Calculated properties

* PdNi3GeSi (space group P3m1), (11-20) face, 7.9 Å film: HSEsol theoretical band gap 0.00 eV
* Sc2CoSi2 (space group C2/m), (010) surface, 7.8 Å film: HSE theoretical band gap 0.00 eV
* TaSn2 (space group Fddd): HSE theoretical band gap 0.00 eV
* LiGdO2 (space group Pnma): HSE theoretical band gap 5.79 eV
* Ba2Au6Ge3 (space group P-62m), (10-10) surface, 20.5 Å film: GGA-PBEsol theoretical band gap 0.00 eV
* Cd4ZnSe2Te3 (space group Imm2), (010) surface, 6.6 Å film: HSE theoretical band gap 2.04 eV
* V2Pd2C (space group R-3m), (10-11) face, 9.8 Å film: HSE theoretical band gap 0.00 eV
* Ca3MnGa3Ge2 (space group P-62m), (10-10) face, 12.0 Å film: HISS theoretical band gap 0.00 eV
* HfAg, (001) thin film, about 13 Å thick: PBEsol+SOC theoretical band gap 0.00 eV
* ScZr4Co5 (space group P4/mmm): r²SCAN theoretical band gap 0.00 eV
* Ca2LaZn3 (space group P4/mmm): r²SCAN theoretical band gap 0.00 eV
* ordered Mg2.5Zn0.5Cu2 (space group P4/mmm): r²SCAN theoretical band gap 0.00 eV
* KMnF3 (space group P2_1/m): HSEsol (remark: not the ground state) theoretical band gap 3.74 eV
* KNa2P, (110) thin film, about 8 Å thick (on the ordered crystal's own axes): HSE theoretical band gap 0.62 eV
* AgCrP2S6 (space group P2/c), sheet, 1 layer: PBEsol+DMFT (remark: not the ground state) theoretical band gap 1.28 eV; vs experimental value: bulk AgCrP2S6 (P2/c): optical gap 1.32 eV (300 K, absorption onset from transmission and reflection)
* SrCo2GeN (space group Cmcm), (100) surface, 5.8 Å film: HSE theoretical band gap 0.00 eV